Calculated properties

Q: What does hybrid DFT (HSE06) give for vacancy-ordered double perovskite Rb2SeBr6 [Fm-3m] (+2.4% uniaxial strain parallel to [111])?
A: The calculated energy gap is 2.70 eV.

Q: What does M08-HX give for ZnGa2SeTe3 [P1] (P1 site ordering, fraction of unlike pairs = 42%)?
A: The calculated energy gap is 4.16 eV.

Task: estimate the DFT (PBEsol) result for Ti3Co13 [P-6m2] (8 GPa).
Answer: calculated energy gap 0.00 eV

Q: What does r2SCANh give for C9H8BrNO2 [P-1] (2 GPa)?
A: The calculated energy gap is 2.52 eV.

Q: What does hybrid DFT (HSE06) give for LuTaSe4 [P2/c] (+5.4% shear strain between [001] and [010])?
A: The calculated energy gap is 1.21 eV.

Q: What does DFT (r2SCAN) give for Ga2As2Se3Te3 [P2/m] (-0.5% uniaxial strain parallel to [010])?
A: The calculated energy gap is 0.00 eV.

Q: What does hybrid DFT (HSE06) give for CdMg4S3Te2 [Imm2]?
A: The calculated energy gap is 2.25 eV.

Task: estimate the HSE06+D3(BJ) result for AuGaSeTe [R3m] (in the TlGaSeTe lattice).
Answer: calculated energy gap 0.00 eV

Task: estimate the hybrid DFT (HSE06) result for CO2 [Cmce].
Answer: calculated energy gap 8.44 eV

Q: What does hybrid DFT (HSE06) give for RbKSc2Sb2O [I4mm]?
A: The calculated energy gap is 0.53 eV.

Task: estimate the BEEF-vdW result for Hf2S2SeTe [Pm] (Pm site ordering, fraction of unlike pairs = 60%) (remark: doubtful: the gap is so narrow that the bands may be crossed or inverted).
Answer: calculated energy gap 0.12 eV

Task: estimate the SOGGA result for Re3Fe2Co3 [Pm].
Answer: calculated energy gap 0.00 eV

Task: estimate the vdW-DF3-opt2 result for CsMg3ZnPAs2 [Pmm2] ((010) biaxial strain, ε = -1.5%).
Answer: calculated energy gap 0.89 eV

Task: estimate the LDA+U result for Pb2Cd2SSe3 [R3m].
Answer: calculated energy gap 0.74 eV

Q: What does PBEsol+DMFT give for Li2Cu2O3 [I41/amd]?
A: The calculated energy gap is 2.56 eV.

Q: What does hybrid DFT (HSE06) give for PbTi2GeO6 [Fm-3m] (8 GPa)?
A: The calculated energy gap is 2.90 eV.

Q: What does DD-r2SCANH give for KNaBeGeCl6 [R3] ((0001) biaxial strain, ε = +1%)?
A: The calculated energy gap is 7.14 eV.

Task: estimate the hybrid DFT (HSE06) result for C10H22MnN4O16P4 [P-1] (at 2.5 GPa).
Answer: calculated energy gap 4.60 eV

Q: What does hybrid DFT (HSE06) give for Sr2Y2O2S3 [C2/m]?
A: The calculated energy gap is 3.30 eV.

Task: estimate the HSE12 result for Pd2AuAgSn4 [P-3m1] (uniaxially strained by +1.5% along [0001], zero transverse strain).
Answer: calculated energy gap 0.00 eV

Task: estimate the DFT (LDA) result for Al3Sc2In2N7 [I4/mmm] (+1.5% biaxial strain in the (001) plane).
Answer: calculated energy gap 0.61 eV

Task: estimate the DFT (PBEsol) result for Ruddlesden-Popper Sr2SnO4 [I4/mmm].
Answer: calculated energy gap 2.89 eV
Experiment gives Sr2SnO4 (Cmce) an optical gap of 4.6 eV (roughly, at an unstated temperature, by optical absorption).

Q: What does hybrid DFT (HSE06) give for HgCd5S2Te4 [P3m1]?
A: The calculated energy gap is 0.81 eV.

Task: estimate the hybrid DFT (HSE06) result for ZnTaVO6 [Cm].
Answer: calculated energy gap 3.91 eV